Al2Te3 [Imm2]; r2SCAN meta-GGA (remark: without LO-TO splitting); maximum zone-center phonon frequency (no LO-TO splitting): 353 cm⁻¹
RbKNa2S2 [P4mm]; MS0; volume per atom: 27 Å^3/atom
V-Mo-Ti-Cr compound V6Mo3TiCr2 [Immm]; DFT (PBEsol); calculated Eg: 0.0 eV
NaLiSc2Te4 [I-4]; DFT-LDA; calculated smallest valence-to-conduction band gap at the same k-point: 2.118 eV
Cu-Pt-In compound Cu2PtIn [I4/mmm]; HSE06 hybrid DFT; density of electronic states g(E) within roughly 0.2 eV on either side of the Fermi level: 0.267 states/eV per atom; average electron speed at the Fermi level: 12.79 10⁵ m/s
copper silicide Cu3Si [I4/mmm]; DFT (PBEsol); ab-plane electron-phonon resistivity at 300 K: 5.330 μΩ·cm; phonon resistivity ρph parallel to c at T = 300 K: 7.228 μΩ·cm; electron-phonon coupling constant λ: 0.236; mean free path of electrons at 300 K: 16.93 nm [experimental value: Cu3Si (phase not stated): resistivity 53 μΩ cm (film, 293 K)]
Mn-Pt compound Mn3Pt [P63/mmc]; rev-vdW-DF2; calculated Eg: 0.0 eV [experimental value: Mn3Pt (cubic L1_2, Pm-3m): band gap 0 eV (metallic, no gap)]
SrBeAsH [P3m1]; r2SCAN meta-GGA; lattice constant a: 3.999 Å; c: 4.721 Å; mass density: 4.383 g/cc; average nearest-neighbor distance: 1.914 Å; average nearest-neighbor distance around As (CN = 3): 2.358 Å
Ca4ZnSe5 [I-4m2]; r2SCAN meta-GGA; harmonic average of the effective mass of holes over crystal directions: 1.681 m₀
Rb4SeTe [R-3m], -1.2% biaxial strain in the (11-20) plane; vdW-DF3-opt1; calculated smallest valence-to-conduction band gap at the same k-point: 1.826 eV
Fe-Zn-Ga-Al compound Fe4Zn3GaAl4 [Imm2]; DFT (PBEsol); mass density: 6.646 g/cc; average nearest-neighbor distance: 2.417 Å; lattice constant a: 4.139 Å; b lattice parameter: 8.274 Å; c: 8.714 Å; average nearest-neighbor distance around Ga (CN = 14): 2.712 Å
La-Y-Al compound LaY5Al4 [P4/mmm]; PET-OMat-S (machine-learned potential); polycrystalline shear modulus in the Voigt-Reuss-Hill approximation: 27.68 GPa; Hill Young's modulus EH: 69.85 GPa; C11: 70.04 GPa; C12: 37.06 GPa; C13: 42.63 GPa; C33: 56.71 GPa
ZnCdAt4 [I-4], 1 + 1 superlattice; HSE06 hybrid DFT; calculated Eg: 2.6 eV
Mg-Ni compound MgNi5 [Cmmm]; HSE06 hybrid DFT; net magnetic moment μ: 0.6 μ_B/atom
C15b MgCu4Sn, +1% biaxial strain in the (001) plane; DFT (PBEsol); lowest zone-centre optic mode frequency (negative when imaginary): 71.20 cm⁻¹
magnesium mercury zinc selenide MgHgZn2Se4 [R3m]; PET-OMat-S (machine-learned potential); volume per atom: 26 Å^3/atom
zinc telluride ZnTe [P6422], -0.8% uniaxial strain along [1-100]; PET-MAD-S 1.6 (machine-learned potential); volume per atom: 26 Å^3/atom [experimental value: unstrained ZnTe (F-43m): volume 28.22 Å³/atom (diffraction)]
Mg-Y-Ga compound MgY4Ga3 [P4/mmm]; MS2; density of electronic states g(E) within roughly 0.2 eV on either side of the Fermi level: 0.569 states/eV per atom
In4N2PAs [I-4], +3% biaxial strain in the (001) plane; PET-OMAD-S (machine-learned potential) (remark: without LO-TO splitting); maximum zone-center phonon frequency (no LO-TO splitting): 480 cm⁻¹
Mn-Ir-Pt-Al compound MnIrPtAl [F-43m]; HSE06 hybrid DFT; calculated Eg: 0.0 eV
Ga2SiSe [I-42d], +1% biaxial strain in the (100) plane; r2SCAN meta-GGA; static k value: 14
Hg3SSe2 [I-4m2]; r2SCAN0 (remark: doubtful: the run may have ended in a false, metastable or unconverged electronic or spin state); calculated Eg: 0.2 eV
Ba-Pd-Au compound BaPd2Au4 [I4/mmm]; WC; density of electronic states g(E) within roughly 0.2 eV on either side of the Fermi level: 0.390 states/eV per atom
Au-Al compound Au4Al3 [I4/mmm]; BEEF-vdW; calculated Eg: 0.0 eV